First-principles data

Within MACE-MPA-0 (machine-learned potential), Pb2ZrTiO6 (I4/m) (+3% biaxial strain in the (001) plane) is found to have a V/N of 14.1 Å³ per atom. Within PBE, CoP3 (Im-3) is found to have a V/N of 14.4 Å³ per atom. As measured, it has a volume of 14.33 Å³/atom (diffraction). Within PET-OMat-S (machine-learned potential), ZnNiSe2 (R-3m, #166) (under biaxial strain of -1.6% in the (0001) plane) is found to have a V/N of 17.1 Å³ per atom. Within PBEsol, Zr3TiO8 (I-42m) (-1% biaxial strain in the (110) plane) is found to have a V/N of 10.9 Å³ per atom. Within LDA, TaO2F (tantalum dioxyfluoride) (P42/mmc, #131) (under biaxial strain of -1.6% in the (100) plane) is found to have a V/N of 14.1 Å³ per atom. Within rVV10, CdSrPF (P4/nmm, #129) is found to have a V/N of 20.6 Å³ per atom. cubic perovskite lanthanum aluminate (under biaxial strain of +3% in the (111) plane) was studied in PBE, where its V/N equals 11.7 Å³ per atom. In the lab, unstrained LaAlO3 (Pm-3m) shows a volume of 11.08 Å³/atom (diffraction). Within PBE, Zn2SrGe2 (I4/mmm, #139) (at 1 GPa) is found to have a V/N of 20.6 Å³ per atom. Within AM05, Mg2OS (P-6m2, #187) (at 10 GPa) is found to have a V/N of 12.4 Å³ per atom. Within PBEsol, SnGe4Si (C2, #5) is found to have a V/N of 21.5 Å³ per atom. Within LDA, α-germanium is found to have a V/N of 21.8 Å³ per atom. In experiments on it, the volume is 22.63 Å³/atom (diffraction). Fe2Cr (Fmmm, #69) was studied in MEAM (force field), where its V/N equals 11.8 Å³ per atom. Mg2KRbF6 (Fm-3m, #225) was studied in PBE, where its V/N equals 13.7 Å³ per atom. w-aluminum nitride (ε_[0001] = +2%, uniaxial) was studied in MEAM (force field), where its V/N equals 10.5 Å³ per atom. In the lab, unstrained AlN (P63mc) shows a volume of 10.43 Å³/atom (diffraction). NiPd (R-3m, #166) (ε_[11-20] = -1%, uniaxial) was studied in SevenNet-l3i5 (machine-learned potential), where its V/N equals 13.4 Å³ per atom. Mn9SrP5 (P63/mmc, #194) was studied in PBE, where its V/N equals 13.4 Å³ per atom. Cr3C2N (P-62m, #189) (under biaxial strain of +1.6% in the (0001) plane) was studied in SCAN (remark: doubtful), where its V/N equals 8.3 Å³ per atom. Ga4InSb5 (R3m, #160) (under biaxial strain of -1% in the (0001) plane) was studied in PBEsol, where its V/N equals 29.3 Å³ per atom. Within PET-MAD-S 1.6 (machine-learned potential), HfZr6CN6 (Cm) (-1.5% biaxial strain in the (100) plane) is found to have a V/N of 11.9 Å³ per atom. Sn9Si7 (Cmm2, #35) (under biaxial strain of -1.6% in the (001) plane) was studied in PBEsol, where its V/N equals 27.2 Å³ per atom. Within PBE, TiSi2O6 (C222) is found to have a V/N of 16.0 Å³ per atom. Within PBE, Nd9Mo4Fe (P63/mmc) is found to have a V/N of 26.2 Å³ per atom. KLiTa2O6 (R3) was studied in PBEsol, where its V/N equals 12.3 Å³ per atom. Within PBE, Si6GeC5 (P31m, #157) (under biaxial strain of +2% in the (0001) plane) is found to have a V/N of 12.4 Å³ per atom.